First-principles data

PET-OMat-S (machine-learned potential) gives MnBPb (#11) an energy of formation of 0.30 eV/atom.

HSE06 gives ordered Hf0.25Ti0.75O2 (#71) a volume of 10.9 Å³/atom.

HSE06 gives Fe2RuPb3O9 (#123) a theoretical band gap of 0.00 eV.

PBEsol+DMFT predicts that CuFeAg2P2O8 (#81) (-1.5% uniaxial strain along [001]) has a theoretical band gap of 2.51 eV.

r2SCAN predicts that hexagonal Tb2O3 has a net moment of 2.40 μB/atom.

r²SCAN+SOC predicts that Al3PtNi2 (#156) (-1% biaxial strain in the (10-10) plane) has a density of states within about 0.2 eV of the Fermi level of 0.454 states/eV per atom.

r2SCAN gives PdCuAuIn (Pmmm) (at 3 GPa) a lattice constant a of 3.837 Å, a lattice constant b of 3.955 Å, a lattice constant c of 4.151 Å, a density of 12.70 g/cm³, a mean distance to the nearest neighbour of 2.755 Å and a shortest distance from Pd to its first shell of neighbours of 2.755 Å.

MS1 gives Ga3NAs2 (#156) a density of states within about 0.4 eV of the Fermi level of 0.080 states/eV per atom.

HSE06+BSE predicts that C10H10O4S2 (#2) (remark: doubtful: the result may have an error that comes from the set-up or the analysis) has an energy of the lowest bright exciton of 3.109 eV.

LDA predicts that ScCo5 (P6/mmm) (remark: doubtful: it includes the strain energy of another functional's geometry) has an energy of formation of -0.08 eV/atom.

r2SCAN predicts that ordered Ta0.6Nb0.4C (#71) has an energy of formation of -0.73 eV/atom.

PBEsol gives IrMoNb2 (#225) a density of 12.31 g/cm³, a mean distance to the nearest neighbour of 2.749 Å, a lattice constant a of 6.348 Å and a mean distance from the Ir site to its 8 nearest neighbours of 2.749 Å.

AM05 predicts that LiPd2Sc (#225) (on the lattice of ScPd2Pb) has a density of states within about 0.2 eV of the Fermi level of 0.516 states/eV per atom and a mean Fermi velocity of 5.392 10⁵ m/s.

HSE06 gives Sn2NbSe3Te3 (P3m1) (remark: doubtful: it includes the strain energy of another functional's geometry) an energy of formation of -0.34 eV/atom.

PBEsol gives LuGe (Cmcm) a bulk modulus of 92 GPa.

MACE-MPA-0+D3(BJ) (machine-learned potential) gives TiCaSiGeO7 (#1) a volume of 12.1 Å³/atom.

r²SCAN+rVV10 predicts that Pd3Co5 (#160) (spins ferromagnetic) (remark: doubtful: it includes the strain energy of another functional's geometry) has an energy of formation of 0.07 eV/atom.

LDA predicts that AlRbPH (#186) has a volume of 20.6 Å³/atom.

r2SCAN predicts that CdCuAgSiTe4 (#82) has a volume of 29.7 Å³/atom.

r²SCAN+rVV10 predicts that orthorhombic Bi2S3 has a mean electron mass of 0.48 m_e. Measurements on Bi2S3 (Pnma) find an electron mass of 0.76 m_e (polycrystal, 3.4e+19 carriers per cm³, 295 K).

r2SCAN predicts that SnGaO3 (#162) has an elastic constant C13 of 59.68 GPa, an elastic constant C33 of 152.0 GPa, an elastic constant C44 of 22.26 GPa, a Poisson's ratio (Hill average) of 0.331, a longitudinal speed of sound in a polycrystal of 5.558 km/s and a transverse speed of sound in a polycrystal of 2.793 km/s.

r²SCAN+D3(BJ) predicts that C3H20N4O10 (Fmm2) (at 1 GPa) has a mean electron mass of 0.63 m_e.

PET-OMAD-S+D3(BJ) (machine-learned potential) predicts that In4GeSb2Te (I-42m) has an elastic constant C44 of 23.08 GPa, a Poisson's ratio (Hill average) of 0.338, a longitudinal speed of sound in a polycrystal of 3.421 km/s, a transverse speed of sound in a polycrystal of 1.693 km/s and an elastic Debye temperature of 177.9 K.

r²SCAN+rVV10 predicts that CsRbBi3 (Fmmm) has a theoretical band gap of 0.00 eV.

Stillinger-Weber (force field) predicts that HgCd4Se2Te3 (#160) has a volume of 31.3 Å³/atom.

WC gives BeTe (#216) (+2.4% uniaxial strain along [110]) a hole mass (harmonic mean over directions) of 0.282 m_e.

PBEsol gives Hf3ZrO8 (P-4m2) (-3% biaxial strain in the (110) plane, other dimensions held) a static permittivity of 29.4.

HSE06 gives SnTi2Ca2O8 (#12) an energy of formation of -2.89 eV/atom.

HSE06 predicts that YMg5 (#191) (remark: doubtful: it includes the strain energy of another functional's geometry) has an energy of formation of -0.02 eV/atom.

r²SCAN+D3(BJ) gives O (#139) (at 2 GPa) a volume of 9.8 Å³/atom.

HSE06 gives YInTe2 (#123) (remark: doubtful: it includes the strain energy of another functional's geometry) an energy of formation of -0.95 eV/atom.

HSE06 gives Pb2ZnMg3S4Se2 (#1) a theoretical smallest direct gap of 2.744 eV.